Simulation summary

Cu2Te2Se in R-3m was studied in DFT-HSE06, where its average volume per atom equals 22.1 Å³ per atom.

Within MEAM (force field), Fe<sub>4</sub>Al<sub>3</sub> in I4/mmm, no. 139 (+1.5% [001] uniaxial strain) is found to have an average volume per atom of 12.6 Å³ per atom.

MoGaSb in I4mm, no. 107 was studied in MACE-MPA-0 (machine-learned potential), where its average volume per atom equals 17.5 Å³ per atom.

Within DFT-PBEsol, Ga<sub>5</sub>N<sub>2</sub>Sb<sub>3</sub> in R3m, no. 160 is found to have an average volume per atom of 21.1 Å³ per atom.

Within DFT-PBEsol, CuAuSn in I4/mmm (+4.5% uniaxial strain along [110]) is found to have an average volume per atom of 18.0 Å³ per atom.

GeSi<sub>9</sub> in Imm2, no. 44 was studied in PET-OMAD-S (machine-learned potential), where its average volume per atom equals 20.3 Å³ per atom.

Within DFT-r2SCAN, HfZr<sub>3</sub>Ru<sub>4</sub>Sb<sub>4</sub> in P-43m, no. 215 is found to have an average volume per atom of 20.9 Å³ per atom.

Within DFT-PBEsol, YOF in P21/c is found to have an average volume per atom of 13.9 Å³ per atom. In experiments on YOF (R-3m), the volume is 13.10 Å³/atom (diffraction).

Mg<sub>3</sub>ZnO<sub>4</sub> in P-6m2, no. 187 was studied in DFT-HSE06, where its average volume per atom equals 11.1 Å³ per atom.

Within DFT (LDA), Ta<sub>2</sub>Nb<sub>2</sub>NiPd in P4mm, no. 99 is found to have an average volume per atom of 15.5 Å³ per atom.

Al<sub>5</sub>N<sub>2</sub>P<sub>3</sub> in Imm2, no. 44 was studied in PET-OMat-S (machine-learned potential), where its average volume per atom equals 16.0 Å³ per atom.

Hf<sub>3</sub>CB<sub>2</sub> in I4/mmm, no. 139 was studied in DFT-PBEsol, where its average volume per atom equals 13.2 Å³ per atom.